Calculated properties

hexagonal silicon dioxide (SiO₂) [P6₂22] | PBE+D3(BJ) (remark: doubtful) | hole mass (harmonic mean over directions) 2.616 m_e
PbSrSn2O6 [Fm-3m] | r²SCAN | formation energy -2.03 eV per atom
trigonal BaBrI [P3m1] | optB88-vdW | bulk modulus 13 GPa
OI-hafnia, -0.8% equibiaxial strain in (100) | PBEsol | lattice constant a 5.169 Å | lattice constant b 5.207 Å | lattice constant c 9.987 Å | density 10.40 g/cm³ | mean distance to the nearest neighbour 2.072 Å | shortest distance from O to its first shell of neighbours 2.031 Å; vs experiment: HfO2 (Pbca): a = 5.06, b = 10.017, c = 5.228 Å (diffraction, on the paper's own axes); unstrained HfO2 (tetragonal, P42/nmc): density 10 g/cm³ (high-temperature form)